Calculated properties

## orthorhombic Sc4InS6 (space group Cmcm, No. 63)
r²SCAN+rVV10 results
modulus of elasticity in shear: 38 GPa
Young's modulus of elasticity: 91 GPa

## cubic Ga12Al3BiP16 (space group I-43m, No. 217), carriers: holes
HSE06 with spin-orbit coupling where it matters, at 300 K results
HSE06 hole DOS mass: 5.39 m_e

## Pt3Sb (space group I4/mmm)
r²SCAN results
theoretical density: 17.35 g/cc
E_hull (compound itself excluded from the hull): 158 meV per atom
E_coh: 4.98 eV per atom
electronic DOS g(EF): 0.55 per eV per atom

## monoclinic CaY3Ti4O12 (space group Pm, No. 6)
r²SCAN results
calculated energy gap: 0.00 eV

## tetragonal Li4NpO5 (space group I4/m, No. 87)
HSE06 (on a learned potential's structures, which DFT didn't relax again where its forces were small, with any size correction from that potential's own relaxations, and in HSE06's lattice) results
Em(V_O) for 3D percolation (HSE06): 1.29 eV

## Ca2NbO4Br (space group Pbcm)
DD-r²SCANH with spin-orbit coupling results
calculated energy gap: 6.02 eV

## cubic Sr16TiGe15O48 (space group Fm-3m, No. 225), without spin polarization
r²SCANh results
calculated energy gap: 2.43 eV

## La11LuY12O24(O2)12 (space group Cm)
HSE06 results
calculated energy gap: 5.44 eV

## monoclinic La7Ti8RuSb8O48 (space group C2, No. 5)
r²SCANh results
theoretical density: 5.60 g/cc

## AgAsO3 (space group C2/c)
HSE06 results
calculated energy gap: 2.31 eV

## rhombohedral ZnIn4P4S (space group R3m, No. 160), cobalt at an interstitial site
the study of a defect (r²SCAN, against HSE06's band edges) results
mid-gap defect formation energy in the most favourable chemical-potential limit: 1.72 eV
midgap interstitial formation energy E_form relative to the elemental phase: 1.42 eV

## monoclinic La24In7BO48(021) surface (space group Cm, No. 8)
r²SCAN results
specific surface energy: 0.78 J/m^2

## monoclinic ordered TiGe0.75Si0.25(014) surface (space group P2_1/m, No. 11)
BEEF-vdW, on RPBE's structures results
O adsorption energy (BEEF-vdW): -1.52 eV

## fergusonite LuNbO4 (space group C2/c, No. 15), fluorine at an interstitial site
r²SCAN, against HSE06's band edges results
donor ionisation energy (EC − ED): 3.31 eV
depth ΔE of the deepest defect level from the closer of Ec and Ev: 1.92 eV
acceptor level position above Ev: 1.92 eV

## tetragonal Ti3Rh2Cd3 (space group P4/mmm, No. 123)
r²SCAN results
theoretical density: 8.23 g/cc
E_hull (compound itself excluded from the hull): 32 meV per atom
E_coh: 3.94 eV per atom
electronic DOS g(EF): 0.43 per eV per atom

## trigonal CeCrSbO6 (space group P-31c, No. 163)
r²SCAN+U results
theoretical density: 6.04 g/cc
E_hull (compound itself excluded from the hull): 40 meV per atom

## α-NaFeO2-type SrHfN2
an optimally tuned hybrid (PBE-based) results
tuned fraction of short-range exact exchange: 15.9 %
Wannier spread Ω of the orbital used for tuning: 2.07 Å²

## ZrTaN3 (space group Pnma), N vacancy
the study of a defect (r²SCAN, against HSE06's band edges) results
mid-gap defect formation energy in the most favourable chemical-potential limit: -1.10 eV
defect formation energy at mid-gap on the lowest-energy site under the most favorable growth conditions: -1.10 eV

## tetragonal Ba3OTe2 (space group P4/nmm, No. 129)
r²SCAN+rVV10 results
theoretical density: 5.29 g/cc
E_hull (compound itself excluded from the hull): 8 meV per atom
E_coh: 4.80 eV per atom

## monoclinic SrGa4O7 (space group C2/c, No. 15)
a calculation of effective masses (r²SCAN on HSE06's structure, without spin-orbit coupling) results
energy of the lowest opposite-spin conduction state above the conduction band minimum: 0.00 eV
splitting between the lowest and next conduction bands at the conduction band minimum: 2.87 eV
smallest separation ΔE_min to the next band for near-edge hole states: 0.44 eV
mh* along the lightest direction: 0.95 m_e
depth of the highest opposite-spin valence state below the valence band maximum: 0.00 eV
separation ΔE between the top valence band and the next lower band at the hole band edge: 0.51 eV

## SmZnTl (space group P63/mmc)
r²SCAN results
E_f: -0.44 eV per atom

## trigonal Ba4Ta2O9 (space group P321, No. 150)
HSE06 results
V/N: 17.3 Å³ per atom
expt.: Ba4Ta2O9 (P63/m): volume 17.83 Å³/atom (diffraction)

## orthorhombic Sc2TiO5 (space group Cmc2_1, No. 36), missing titanium atom
r²SCAN, against HSE06's band edges results
donor ionisation energy (EC − ED): 3.70 eV
acceptor level position above Ev: 1.62 eV
depth ΔE of the deepest defect level from the closer of Ec and Ev: 2.37 eV

## tetragonal ZrTaN (space group P4/nmm, No. 129)
r²SCAN results
V/N: 14.2 Å³ per atom